Computed values

According to MACE-MPA-0 (machine-learned potential), AgPb3 (Pm-3m) has a volume per atom of 28.3 Å³ per atom.

When unstrained SiC (cubic, F-43m) is measured, the band gap is 2.39 eV (300 K). At the RPBE level, 3C-SiC (F-43m) (-0.5% biaxial strain in the (001) plane) shows a calculated band gap of 1.55 eV.

According to PBE, a sheet of SnPbSe2 (remark: doubtful) has an ionization potential (IP) of 4.09 eV.

According to PBE0@PBE, ordered KTa0.5Nb0.5O3 (Pm) has a calculated minimum direct band gap of 4.735 eV.

According to PBE+U, SrFeBO4 (Ccc2) has a volume per atom of 15.6 Å³ per atom.

At the optB88-vdW level, ordered W0.5Mo0.5SSe (P3m1) shows a volume per atom of 20.0 Å³ per atom.

According to MACE-MPA-0 (machine-learned potential), Sc2AlP3 (P-6m2) has a volume per atom of 18.2 Å³ per atom.

At the r2SCAN level, cubic BaMoO3 shows a volume per atom of 13.2 Å³ per atom.

As measured, Mo3Ga (Pm-3n) has a band gap of 0 eV (A15, a metal, no gap). According to WC, A15 Mo3Ga has a calculated band gap of 0.00 eV.

According to HSE06, InB3O6 (C2) (same cell size and shape as BiB3O6) has a calculated band gap of 3.51 eV.

At the SevenNet-l3i5 (machine-learned potential) level, Li2CaMn3O8 (R-3m) shows a modulus of rigidity (Hill average) of 42.13 GPa, a polycrystalline Young's modulus (Hill) of 107.4 GPa, a single-crystal elastic constant C11 of 202.6 GPa, a single-crystal elastic constant C12 of 81.48 GPa, a single-crystal elastic constant C13 of 27.62 GPa and a single-crystal elastic constant C33 of 101.4 GPa.

According to PBE+D3(BJ), WTi2ReS8 (P-6m2) (+1.6% isotropic strain within the (0001) plane) has an average in-plane normal stress (+ tensile, − compressive) of 3.371 GPa.

At the r2SCAN level, elpasolite Cs2AgSbCl6 shows an electron effective mass of 0.36 m_e.

At the PBEsol level, Sn2Ge5Si (Pm) (+4.5% uniaxial strain along [100], other dimensions held) shows an energy difference ΔE with respect to the unstrained lattice of 16.09 meV/atom and a tension-positive uniaxial stress of 4.509 GPa.

At the LDA level, η2-AlCu (C2/m) (+1.2% uniaxial strain along [001]) shows a longest Cu bond length in the first coordination shell of 2.753 angstrom and an average strain perpendicular to the loading direction of -0.292 %.

According to r2SCAN+rVV10, In2NI (P-6m2) has a calculated density of 5.500 g/cm³, a mean nearest-neighbour (NN) spacing of 2.574 angstrom, a cell length a of 3.666 angstrom, a c lattice constant of 19.22 angstrom and an average distance from the In site to its first coordination shell of 2.345 angstrom.

At the PBEsol level, RuCo2NiSi8 (P2/m) ((001) in-plane biaxial strain of +1%, no out-of-plane cell relaxation) (remark: doubtful: the average over energy may be far from the value at the Fermi level itself, and can even change the other way) shows a N(E) within ~0.4 eV of EF of 0.352 states/eV per atom.

According to MACE-MPA-0 (machine-learned potential), ordered Sn0.5Si0.5C (P-4m2) (-1.5% isotropic strain within the (110) plane) has a lowest zone-centre optic mode frequency (negative when imaginary) of 195.1 cm-1.

At the MACE-MPA-0 (machine-learned potential) level, ordered Zn2Sn0.5Si0.5O4 (I-4) shows a single-crystal elastic constant C44 of 46.58 GPa, a VRH Poisson's ratio of 0.361, a longitudinal wave velocity of the polycrystalline aggregate of 5.600 km s⁻¹, a S-wave velocity of the polycrystalline material of 2.611 km s⁻¹ and a Debye temperature from elastic wave velocities of 373.3 K.

At the PBEsol level, TiTaRuCo5 (Pmm2) ((100) in-plane biaxial strain of +2%, no out-of-plane cell relaxation) shows a N(E) within ~0.2 eV of EF of 1.217 states/eV per atom, an energy difference ΔE with respect to the unstrained lattice of 15.68 meV/atom and an average in-plane normal stress (+ tensile, − compressive) of 10.51 GPa.

According to PBEsol, RbC8 (P6/mmm) has a volume per atom of 13.3 Å³ per atom.

When Sr2FeO3F (P4/nmm) is measured, the volume is 13.95 Å³/atom (diffraction). At the PBEsol level, Ruddlesden–Popper Sr2FeO3F (non-spin-polarized) shows a volume per atom of 12.9 Å³ per atom.

According to revPBE, PtPdSi2 (Pmc21) has a N(E) within ~0.2 eV of EF of 0.252 states/eV per atom.

At the SevenNet-l3i5 (machine-learned potential) level, ordered In0.5Al0.5P0.5As0.5 (R3m) shows a volume per atom of 24.7 Å³ per atom.

According to rev-vdW-DF2, K2PdAgF6 (Fm-3m) (remark: doubtful: it includes the strain energy of another functional's geometry) has a ΔHf of -1.98 eV atom⁻¹.

According to PBE+U, GdNi4Ga4Al4 (I4/mmm) has a ΔHf of -0.49 eV atom⁻¹.

At the vdW-DF-cx level, a sheet of WMoS4 shows a calculated minimum direct band gap of 1.706 eV.

According to vdW-DF-C09, HgCl2 (R-3m) has a bulk modulus of 29 GPa.

At the r2SCAN level, a free-standing 2D crystal of C (-2% in-plane uniaxial strain perpendicular to the shortest lattice vector) shows a work function of 4.19 eV.

In the lab, Sb (P63/mmc) shows a = 3.33, c = 5.23 Å (diffraction). In the lab, Sb (alpha (grey), rhombohedral, R-3m) shows a density of 6.68 g/cm³ (298 K). According to PBE+D3(BJ), Sb (P63/mmc) has a calculated density of 7.060 g/cm³, a mean nearest-neighbour (NN) spacing of 3.089 angstrom, a cell length a of 4.043 angstrom, a c lattice constant of 4.046 angstrom and a shortest Sb–X distance (X any atom) of 3.089 angstrom.

According to PBEsol, a free-standing 2D crystal of TiVPbS6 has a N(E) within ~0.2 eV of EF of 0.259 states/eV per atom.

According to PBE, WO3 (P1) ((001) in-plane biaxial strain of -2.25%, no out-of-plane cell relaxation) (remark: doubtful) has a directionally averaged hole effective mass (harmonic mean) of 3.394 m_e.